Computed values

Within DFT (PBEsol), cubic BaSnO3 [Pm-3m] is found to have a ν_VRH of 0.234, a longitudinal wave velocity of the polycrystalline aggregate of 6.274 km/s, a polycrystalline transverse sound velocity of 3.696 km/s and a θD from elastic constants of 505.7 K. As measured, BaSnO3 (Pm-3m) has a Poisson's ratio of 0.22 (cubic, ceramic, 298 K, about 95% dense, derived from measured E and G), a longitudinal speed of sound of 6.37 km/s (at 95% of full density, at room temperature, by ultrasonic pulse-echo, on a polycrystal), a transverse speed of sound of 3.814 km/s (polycrystal, 95% dense, ultrasonic pulse-echo) and a Debye temperature of 522 K (ceramic, from elastic constants, 95% dense, ultrasonic pulse-echo).

Within DFT (PBE), vacancy-ordered double perovskite cesium hexachlorotungstate(IV) [No. 225] is found to have a ν_VRH of 0.291, a longitudinal wave velocity of the polycrystalline aggregate of 1.944 km/s, a polycrystalline transverse sound velocity of 1.055 km/s and a θD from elastic constants of 109.5 K.

vacancy-ordered double perovskite cesium hexachlorostannate [No. 225] was studied in r²SCAN+SOC, where its ν_VRH equals 0.266, its longitudinal wave velocity of the polycrystalline aggregate equals 2.432 km/s, its polycrystalline transverse sound velocity equals 1.373 km/s and its θD from elastic constants equals 143.3 K.

Within rev-vdW-DF2, Cu3Au-type Cu3Pt is found to have a ν_VRH of 0.354, a longitudinal wave velocity of the polycrystalline aggregate of 4.494 km/s, a polycrystalline transverse sound velocity of 2.133 km/s and a θD from elastic constants of 306.1 K.

Within GFN1-xTB (tight binding), NaCl-type copper(I) bromide is found to have a ν_VRH of 0.351, a longitudinal wave velocity of the polycrystalline aggregate of 4.054 km/s, a polycrystalline transverse sound velocity of 1.940 km/s and a θD from elastic constants of 239.6 K. Experiment gives CuBr (F-43m) a longitudinal speed of sound of 3.33 km/s (single crystal, low temperature, resonant Brillouin scattering) and a Debye temperature of 161 K (single crystal, calorimetric, adiabatic calorimetry from 5 K).

AlSb [F-43m] (on the lattice of GaSb) was studied in DFT (PBE), where its ν_VRH equals 0.263, its longitudinal wave velocity of the polycrystalline aggregate equals 4.673 km/s, its polycrystalline transverse sound velocity equals 2.649 km/s and its θD from elastic constants equals 282.2 K. Experimentally, unstrained AlSb (F-43m) has a longitudinal speed of sound of 4.91 km/s, a transverse speed of sound of 2.84 km/s and a Debye temperature of 292 K. Experimentally, unstrained AlSb (zincblende, F-43m) has a Poisson's ratio of 0.33.

Within PBE+U, NiZrF6 [No. 225] is found to have a ν_VRH of 0.328, a longitudinal wave velocity of the polycrystalline aggregate of 6.530 km/s, a polycrystalline transverse sound velocity of 3.303 km/s and a θD from elastic constants of 434.0 K.

MgS (magnesium sulfide) [No. 225] (keeping the MgSe lattice) was studied in DFT (r2SCAN), where its ν_VRH equals 0.178, its longitudinal wave velocity of the polycrystalline aggregate equals 6.105 km/s, its polycrystalline transverse sound velocity equals 3.819 km/s and its θD from elastic constants equals 458.4 K.

Within DFT (LDA), LaB6 (lanthanum hexaboride) [No. 221] is found to have a ν_VRH of 0.201, a longitudinal wave velocity of the polycrystalline aggregate of 8.691 km/s, a polycrystalline transverse sound velocity of 5.319 km/s and a θD from elastic constants of 815.3 K. Experimentally, it has a Poisson's ratio of 0.2 and a Debye temperature of 396 K.

Within BLYP, YNiBi [No. 216] (keeping the YPtBi lattice) is found to have a ν_VRH of 0.242, a longitudinal wave velocity of the polycrystalline aggregate of 3.084 km/s, a polycrystalline transverse sound velocity of 1.798 km/s and a θD from elastic constants of 198.4 K.

cubic zinc telluride was studied in WC, where its ν_VRH equals 0.294, its longitudinal wave velocity of the polycrystalline aggregate equals 3.809 km/s, its polycrystalline transverse sound velocity equals 2.056 km/s and its θD from elastic constants equals 225.6 K. In experiments on it, the Poisson's ratio is 0.3, the longitudinal speed of sound is 3.8 km/s (298 K) and the Debye temperature is 223 K.

Within DFT (PBEsol), TiBiO3 [No. 221] is found to have a ν_VRH of 0.389, a longitudinal wave velocity of the polycrystalline aggregate of 5.538 km/s, a polycrystalline transverse sound velocity of 2.361 km/s and a θD from elastic constants of 346.2 K.

Within DFT (PBEsol), HfZr3N4 [Pm-3m] (on the lattice of HfTi3N4) is found to have a ν_VRH of 0.305, a longitudinal wave velocity of the polycrystalline aggregate of 8.905 km/s, a polycrystalline transverse sound velocity of 4.717 km/s and a θD from elastic constants of 730.7 K.

cubic perovskite AlBiO3 [No. 221] was studied in DFT (r2SCAN), where its ν_VRH equals 0.244, its longitudinal wave velocity of the polycrystalline aggregate equals 6.572 km/s, its polycrystalline transverse sound velocity equals 3.825 km/s and its θD from elastic constants equals 575.0 K.

MgTaO3 [No. 221] was studied in vdW-DF, where its ν_VRH equals 0.399.

rock-salt LiBr [Fm-3m] was studied in DFT (PBEsol), where its ν_VRH equals 0.230, its longitudinal wave velocity of the polycrystalline aggregate equals 3.860 km/s, its polycrystalline transverse sound velocity equals 2.286 km/s and its θD from elastic constants equals 278.7 K. In experiments on it, the Poisson's ratio is 0.256 (298 K, isotropic value quoted from compiled elastic data), the longitudinal speed of sound is 3.613 km/s (rock salt, 300 K, Hill average of single-crystal elastic constants, ultrasonic pulse), the transverse speed of sound is 2.083 km/s (rock salt, 295 K, Hill average of single-crystal elastic constants, ultrasonic pulse) and the Debye temperature is 340 K.

LiGa3 [No. 221] was studied in DFT (PBEsol), where its ν_VRH equals 0.317, its longitudinal wave velocity of the polycrystalline aggregate equals 3.954 km/s, its polycrystalline transverse sound velocity equals 2.046 km/s and its θD from elastic constants equals 269.6 K.

Within revTPSS, gamma-copper(I) iodide [No. 216] is found to have a ν_VRH of 0.356, a longitudinal wave velocity of the polycrystalline aggregate of 3.262 km/s, a polycrystalline transverse sound velocity of 1.541 km/s and a θD from elastic constants of 172.3 K. When it is measured, the longitudinal speed of sound is 2.797 km/s (zincblende, single crystal, 300 K, Hill average of single-crystal constants, ultrasonic pulse) and the Debye temperature is 181 K (zincblende).

Co [Fd-3m] was studied in DFT (r2SCAN), where its ν_VRH equals 0.305, its longitudinal wave velocity of the polycrystalline aggregate equals 6.053 km/s, its polycrystalline transverse sound velocity equals 3.206 km/s and its θD from elastic constants equals 476.2 K. As measured, Co (P63/mmc) has a Poisson's ratio of 0.3, a transverse speed of sound of 3000 m/s and a Debye temperature of 445 K (compiled low-temperature limit). As measured, Co (hcp, P63/mmc) has a longitudinal speed of sound of 5730 m/s (293 K).

Zn4SnSiO8 [F-43m] was studied in DFT (PBE), where its ν_VRH equals 0.383, its longitudinal wave velocity of the polycrystalline aggregate equals 6.048 km/s, its polycrystalline transverse sound velocity equals 2.630 km/s and its θD from elastic constants equals 396.4 K.

Within r²SCAN+SOC, Si3As4 [P-43m] (on the lattice of Ge3As4) is found to have a ν_VRH of 0.178, a longitudinal wave velocity of the polycrystalline aggregate of 5.029 km/s, a polycrystalline transverse sound velocity of 3.147 km/s and a θD from elastic constants of 361.3 K.

Within DFT (PBEsol), TiAl3 [Pm-3m] (on the lattice of HfAl3) is found to have a ν_VRH of 0.218, a longitudinal wave velocity of the polycrystalline aggregate of 6.916 km/s, a polycrystalline transverse sound velocity of 4.154 km/s and a θD from elastic constants of 534.6 K. Measurements on unstrained TiAl3 (I4/mmm) find a Poisson's ratio of 0.196 (ultrasonic pulse echo) and a Debye temperature of 681 K (single crystal, 295 K, from elastic constants, ultrasonic velocities).

Within DFT (r2SCAN), vacancy-ordered double perovskite Rb2ZrCl6 [Fm-3m] is found to have a ν_VRH of 0.271, a longitudinal wave velocity of the polycrystalline aggregate of 2.900 km/s, a polycrystalline transverse sound velocity of 1.625 km/s and a θD from elastic constants of 174.5 K.

ScGaO3 [No. 221] was studied in DFT (PBEsol), where its ν_VRH equals 0.295, its longitudinal wave velocity of the polycrystalline aggregate equals 7.972 km/s, its polycrystalline transverse sound velocity equals 4.299 km/s and its θD from elastic constants equals 652.8 K.

cubic scandium nitride was studied in DFT (PBEsol), where its ν_VRH equals 0.190, its longitudinal wave velocity of the polycrystalline aggregate equals 9.970 km/s, its polycrystalline transverse sound velocity equals 6.166 km/s and its θD from elastic constants equals 906.7 K. Measurements on ScN (Fm-3m) find a Debye temperature of 721 K.

Within DFT (PBEsol), PtAg3 [Pm-3m] (remark: doubtful) is found to have a ν_VRH of 0.378 and a longitudinal wave velocity of the polycrystalline aggregate of 3.937 km/s.

Within DFT (r2SCAN), sphalerite-type cadmium telluride is found to have a ν_VRH of 0.344, a longitudinal wave velocity of the polycrystalline aggregate of 3.232 km/s, a polycrystalline transverse sound velocity of 1.578 km/s and a θD from elastic constants of 160.9 K. In experiments on it, the Poisson's ratio is 0.4, the longitudinal speed of sound is 3.4 km/s (zincblende, 300 K), the transverse speed of sound is 1.7 km/s (zincblende, 300 K) and the Debye temperature is 164 K (sphalerite, 0 K).

Within DFT (LDA), zinc-blende indium phosphide is found to have a ν_VRH of 0.294, an empirically estimated Vickers hardness of 5.121 GPa, a longitudinal wave velocity of the polycrystalline aggregate of 4.887 km/s, a polycrystalline transverse sound velocity of 2.641 km/s and a θD from elastic constants of 300.6 K. Experiment gives InP (F-43m) a Poisson's ratio of 0.36, a Knoop hardness of 535 kgf/mm² (zincblende, 300 K), a longitudinal speed of sound of 5.13 km/s (zincblende, 300 K), a transverse speed of sound of 3.103 km/s (zincblende, 300 K, one of two shear modes) and a Debye temperature of 321 K.

Within DFT (PBEsol), pyrochlore Lu2Mn2O7 is found to have a ν_VRH of 0.271, a longitudinal wave velocity of the polycrystalline aggregate of 6.776 km/s, a polycrystalline transverse sound velocity of 3.796 km/s and a θD from elastic constants of 573.4 K.

Within DFT (PBE), MgW2 [No. 227] is found to have a ν_VRH of 0.329, a longitudinal wave velocity of the polycrystalline aggregate of 4.597 km/s, a polycrystalline transverse sound velocity of 2.320 km/s and a θD from elastic constants of 293.9 K.

antifluorite magnesium stannide was studied in DFT (r2SCAN), where its ν_VRH equals 0.190, its longitudinal wave velocity of the polycrystalline aggregate equals 5.115 km/s, its polycrystalline transverse sound velocity equals 3.165 km/s and its θD from elastic constants equals 351.9 K. Experimentally, it has a Debye temperature of 340 K (from elastic constants, from measured elastic constants).

ordered GaSb0.75P0.25 [No. 215] was studied in DFT (PBEsol), where its ν_VRH equals 0.252, its empirically estimated Vickers hardness equals 5.154 GPa, its longitudinal wave velocity of the polycrystalline aggregate equals 4.391 km/s, its polycrystalline transverse sound velocity equals 2.527 km/s and its θD from elastic constants equals 281.2 K.